Computed values

Ba2H2AtCl in P4mm / HSE06 hybrid DFT / calculated bandgap: 4.17 eV
Co2FeGa intermetallic in P4/mmm / r2SCAN+rVV10 / calculated bandgap: 0.00 eV [experimental value: Co2FeGa (Fm-3m): band gap = 0 eV (metallic, no gap)]
yttrium aluminum nitride (Y3AlN) in Pm-3m, +1.6% biaxial strain parallel to (111), zero out-of-plane strain / DFT (PBEsol) / calculated bandgap: 0.00 eV
ordered Hf0.25Zr0.5Ti0.25O2 in P-42m, ε_biax = -0.5% in the (100) plane / GW (G0W0@r2SCAN) / calculated bandgap: 5.39 eV
W2AuPd3 intermetallic in Pmm2, +2.4% uniaxial deformation along [001] / HSE06 hybrid DFT / calculated bandgap: 0.00 eV
Se in C2/m, external pressure of 3 GPa / DFT-LDA / calculated bandgap: 0.00 eV [experimental value: Se (P3121) at ambient pressure: band gap = 1.74 eV]
ZnSb2Te in R3m / HSE06+D3(BJ) / calculated bandgap: 0.28 eV
RaAuSF in P4/nmm, fixed RaAgSF cell / MS-PBEl / calculated bandgap: 0.50 eV
cadmium indium sulfide (CdIn2S4) in I-42m, +3% [001]/[100] shear strain / HSE06 hybrid DFT / calculated bandgap: 2.34 eV [experimental value: unstrained CdIn2S4 (Fd-3m): band gap = 2.21 eV (300 K, indirect, reflectivity)]
CsAgZnTe2 in I-4m2 / HSEsol / calculated bandgap: 1.43 eV
lead tin niobium oxide (Pb2SnNbO6) in R3m / SOGGA / calculated bandgap: 0.00 eV
WMo3Te8 in Imm2, +3% biaxial strain in the (010) plane, other dimensions held / HSE06 hybrid DFT / calculated bandgap: 0.85 eV
nickel silicide (NiSi) in Immm / HSE06 hybrid DFT (remark: doubtful: it relaxed to a cell whose proportions differ from the given one's by over 8%) / calculated bandgap: 0.00 eV [experimental value: NiSi (Pnma): band gap = 0 eV (metallic, no gap)]
cadmium magnesium calcium selenide (Cd2MgCaSe4) in P2/m / M06-SX / calculated bandgap: 1.54 eV
ordered Ba0.5Sr0.5PtGe3 in Amm2, uniaxial [001] strain of -1.5%, laterally clamped / DFT (PBEsol) / calculated bandgap: 0.00 eV
LaAgMgIn4 in P4/mmm / LDA (VWN) / calculated bandgap: 0.00 eV
CsBrF6 in R-3m / AM05 / calculated bandgap: 4.10 eV
La2OTe2 in Ibam / evGW0@r2SCAN / calculated bandgap: 1.00 eV
strontium thorium chloride (SrThCl6) in R-3, +0.75% [11-20]/[0001] shear strain / HSE06 hybrid DFT (remark: doubtful: the k-points may have missed a band edge, or a crossing of bands) / calculated bandgap: 6.65 eV
6H-SiC, ε_biax = -1% in the (10-10) plane / LC-ωPBE / calculated bandgap: 7.78 eV [experimental value: unstrained SiC (6-layer polytype, P63mc): band gap = 3.02 eV (an indirect gap, less the exciton's binding energy, at 4.2 K, by photoluminescence)]
rock-salt CdS in Fm-3m, -0.5% uniaxial deformation along [110] / mBJ / calculated bandgap: 1.68 eV [experimental value: unstrained CdS (wurtzite, P63mc): band gap = 2.42 eV (at Γ)]
ordered Cd0.5Zn0.5S0.5Se0.5 in R3m / r2SCANh / calculated bandgap: 1.85 eV [experimental value: Cd0.5Zn0.5S0.5Se0.5 (wurtzite, P63mc): band gap = 2.45 eV (film, 300 K, optical transmission)]
barium nickel phosphide (BaNi2P2) in I4/mmm, external pressure of 1.5 GPa / HSE06 hybrid DFT (remark: doubtful: it relaxed to a cell whose proportions differ from the given one's by over 8%) / calculated bandgap: 0.00 eV [experimental value: BaNi2P2 (I4/mmm) at ambient pressure: band gap = 0 eV (a metal, no gap)]
Na2Ga2O2SSe in Pm, ε_biax = -1% in the (001) plane / evGW0@r2SCAN / calculated bandgap: 4.52 eV
WMo2S2Se4 in Cm / TASK / calculated bandgap: 1.20 eV
Fr5HF4 in I4/m / LAK / calculated bandgap: 3.03 eV
yttrium tungsten selenide (Y2W2Se9) in P-1 / TASK / calculated bandgap: 0.50 eV
dolomite CaMgC2O6 in R-3, +1.5% uniaxial strain along [0001], other dimensions held / DFT (PBEsol) / calculated bandgap: 5.00 eV
RuIr5 intermetallic in Cmmm / r2SCAN+rVV10 / calculated bandgap: 0.00 eV
gamma-CuTi-type TiAg, uniaxial [110] strain of +2.4%, laterally clamped / HSE06 hybrid DFT / calculated bandgap: 0.00 eV
Li2GeSe2Te in Imm2, +3% biaxial strain parallel to (001), zero out-of-plane strain / HSE06 hybrid DFT / calculated bandgap: 1.72 eV
ordered Cd0.5Hg0.5Se0.25Te0.75 in P3m1 / DFT-LDA / calculated bandgap: 0.00 eV